Computed values

Crystal, Symmetry, Case, Functional, Remark, V/N [Å^3/atom], expt.
Fe-Pt-Pd-Ag compound Fe₆PtPdAg₂, No. 99, -, HSE06 hybrid DFT, -, 14.5, -
Ti₈SnGeN₄O₂, No. 44, -2.4% biaxial strain in the (001) plane, GGA-PBEsol, -, 11.1, -
inverse perovskite Ti₃InN, -, -2.4% uniaxial strain along [001], SevenNet-l3i5+D3(BJ) (machine-learned potential), -, 14.2, -
Ge4Zn2O4Br3Cl, P1, at 4 GPa, BEEF-vdW, -, 17.9, -
potassium iridium sulfide (K₄IrS₄), No. 12, -, HSE06 hybrid DFT, not the ground state, 29.3, -
ruthenium cobalt nickel silicide (RuCo₂Ni₂Si₁₀), No. 160, -, GGA-PBEsol, -, 13.1, -
Ba₂MgSe₂F₂, No. 115, -, HSE06 hybrid DFT, -, 24.6, -
BeZrIrAl, P-42m, -, GGA-PBEsol, -, 14.9, -
Hf-Co-Ga compound Hf₂Co₃Ga, No. 166, -, MACE-MPA-0 (machine-learned potential), -, 14.1, -
Mn-Fe-Al compound Mn₂Fe₅Al, No. 139, -, GGA-PBEsol, -, 10.8, -
A15 V3Pt, Pm-3n, at 4.5 GPa, GGA-PBEsol, -, 13.2, V3Pt (Pm-3n) at ambient pressure: volume 13.95 Å³/atom (diffraction)
Ti3NbSiC2, Cmcm, -, vdW-DF3-opt2, -, 12.8, -
Nb-Ni-Al compound Nb₂NiAl₃, No. 194, +1.2% biaxial strain in the (10-10) plane, MACE-MPA-0 (machine-learned potential), -, 15.4, -
tetragonal SrCuO₂, -, +0.75% uniaxial strain along [001], r2SCAN meta-GGA, -, 13.2, -
Cd₂GeSiN₄, No. 121, +1.5% biaxial strain in the (001) plane, PET-OMAD-S (machine-learned potential), -, 12.5, -
Ga₅AlAs₄Sb₂, No. 156, -2.4% biaxial strain in the (0001) plane, GGA-PBEsol, -, 23.8, -
Y-Ir-Al compound YIrAl, No. 189, -, PET-OMat-S (machine-learned potential), -, 19.3, -
C3H9ClSi, P21/m, -, rVV10, -, 10.6, "volume 11.72 Å³/atom (157 K, diffraction)"
GeI3, R-3, at 2 GPa, r²SCAN+D3(BJ), -, 36.8, -
platinum boride (Pt₂B), No. 194, -, DFT-LDA, -, 12.4, -
Cu-Ru-Ti compound CuRuTi₂, No. 123, -, r2SCAN meta-GGA, -, 14.4, -
corundum-type Mg4Ta2O9, P-3c1, at 3 GPa, MACE-MPA-0 (machine-learned potential), -, 11.0, Mg4Ta2O9 (P-3c1) at ambient pressure: volume 10.82 Å³/atom (diffraction)
Ti2CoPtSi2, R3m, -, PET-OMat-S (machine-learned potential), -, 16.1, -
Mg-Ag-Ga compound Mg₅Ag₆Ga, No. 71, -, HISS, -, 18.1, -